Simulation summary

TiOF2 (P4/mmm), at 3 GPa by DFT-HSE06 → calculated band gap 3.95 eV [lab value: TiOF2 (cubic, Pm-3m) at ambient pressure: band gap 2.97 eV (powder, UV-Vis diffuse reflectance)]
trigonal WMoSe₂Te₂ (P3m1), +0.75% biaxial strain in the (0001) plane by r2SCAN+rVV10 → lowest optical phonon at the zone centre (negative if imaginary) 14.91 cm⁻¹
tetragonal PbSb₂Te₄ (I4̄m2) by r2SCAN+SOC (remark: doubtful: it includes the strain energy of another functional's geometry) → energy of formation -0.09 eV per atom
tetragonal NbNiCo₂ (P4/mmm) by DFT-r2SCAN → calculated band gap 0.00 eV
rhombohedral Pb₂SSe (R3̄m) by PET-MAD-S 1.6 (machine-learned potential) → volume 28.1 Å³ per atom
NiFe2 (Fm-3m) by PET-OMat-S (machine-learned potential) → longitudinal speed of sound in a polycrystal 4.211 km/s, transverse speed of sound in a polycrystal 0.533 km/s, elastic Debye temperature 76.21 K [lab value: NiFe2 (alloy, Fm-3m): Debye temperature 372.7 K (from elastic constants, from ultrasonic elastic constants at 298 K)]
RuPdGeSi (P21) by DFT-PBEsol → energy of formation -0.50 eV per atom
rhombohedral Pb₃CdS₄ (R3̄m) by DFT-PBE → calculated band gap 0.60 eV
2H-SiC (P63mc), -1% biaxial strain in the (11-20) plane by DFT-PBEsol → energy relative to the unstrained cell 4.078 meV/atom, mean in-plane stress, positive in tension -5.659 GPa
rhombohedral Mo₆SbS₈ (R3̄), +1.5% biaxial strain in the (0001) plane by DFT-r2SCAN → calculated band gap 0.00 eV
monoclinic Pb₃Ti₂SnO₉ (Cm) by DFT-r2SCAN → hole mass (harmonic mean over directions) 0.666 m_e
monoclinic Hg₄TeSeS₂ (Cm) by DFT-r2SCAN → density 7.627 g/cm³, lattice constant b 4.355 Å, lattice constant c 7.530 Å, β of the conventional cell 117.6 °, mean distance from the Hg site to its 4 nearest neighbours 2.675 Å
NaCl-type LaBi by r2SCAN+D4 → calculated band gap 0.00 eV [lab value: band gap 0 eV (NaCl type, a metal, no gap)]
tetragonal La₂AlFeO₆ (P4/mmm) by DFT-PBE → net moment 0.25 μB per atom
Ag, at 3 GPa by PBE+D3(BJ) → density of states within about 0.2 eV of the Fermi level 0.259 states/eV per atom, mean Fermi velocity 14.32 10⁵ m/s, Drude plasma energy (mean over directions) 9.306 eV, resistivity times mean free path, ρλ (mean over directions) 8.256 10⁻¹⁶ Ω m² [lab value: Ag (Fm-3m) at ambient pressure: plasma energy 9.17 eV (Drude fit to measured dielectric function)]
rhombohedral InGaCuO₄ (R3m), +0.75% uniaxial strain along [11-20] by PET-OMat-S (machine-learned potential) → volume 12.0 Å³ per atom
monoclinic GeSi₂ (Cm) by DFT-PBEsol → shortest distance from Ge to its first shell of neighbours 2.374 Å, longest distance from Ge to its first shell of neighbours 2.426 Å
cubic Na₃Cd (Fm3̄m) by DFT (LDA) → density of states within about 0.2 eV of the Fermi level 0.402 states/eV per atom, mean Fermi velocity 8.891 10⁵ m/s
B2NAs (R3m) by DFT-PBEsol → energy of formation 0.06 eV per atom
Sb₂Te₃, two-dimensional (2D) nanosheet, +3% biaxial strain in its plane by DFT-PBE → mean distance to the nearest neighbour 3.078 Å, height between the outermost atoms 7.190 Å, shortest distance from Sb to its first shell of neighbours 3.044 Å, longest distance from Sb to its first shell of neighbours 3.213 Å
monoclinic Ti₇NbN₈ (C2/m), +2% uniaxial strain along [100] by GFN1-xTB (tight binding) → energy relative to the unstrained cell 3.262 meV/atom, uniaxial stress, positive in tension 5.700 GPa
hexagonal-diamond Ge (P63/mmc) by GFN1-xTB (tight binding) → lowest optical phonon at the zone centre (negative if imaginary) 49.19 cm⁻¹
ScAlN2 (Cm) by DFT-r2SCAN → shortest distance from Al to its first shell of neighbours 1.855 Å, longest distance from Al to its first shell of neighbours 1.958 Å
orthorhombic HfMo₂N₃ (Immm) by DFT-PBEsol → density of states within about 0.2 eV of the Fermi level 0.455 states/eV per atom